Calculations on CaPbTi2O6 (space group Pmm2, #25) with N12 yield a calculated band gap of 2.3 eV.

With HSE06 hybrid DFT, we obtain for Nb2Ru (space group P-3m1, #164) (at a pressure of 6 GPa) a calculated band gap of 0.0 eV.

With HSE06 hybrid DFT, we obtain for Rb2PdAsP (space group P21/m, #11) ((001) in-plane biaxial strain of -1.2%) a calculated band gap of 1.7 eV.

Calculations on Ca4AsSe2Cl (space group I4/mmm, #139) with HSE06 hybrid DFT yield a calculated band gap of 2.3 eV.

With HSE06 hybrid DFT, we obtain for NaRhO2 (space group R3m) a calculated band gap of 3.1 eV. In experiments on NaRhO2 (R-3m), the band gap is 1.8 eV (298 K, UV-vis diffuse reflectance).

Calculations on TiSn2S3Se3 (space group R3, #146) with HISS yield a calculated band gap of 1.0 eV.

Calculations on LiZn2AlO4 (space group I-42m) with DD-r²SCANH yield a calculated band gap of 5.9 eV.

With DD-r²SCANH, we obtain for Pb2GeSeTe2 (space group Imm2) a calculated band gap of 1.0 eV.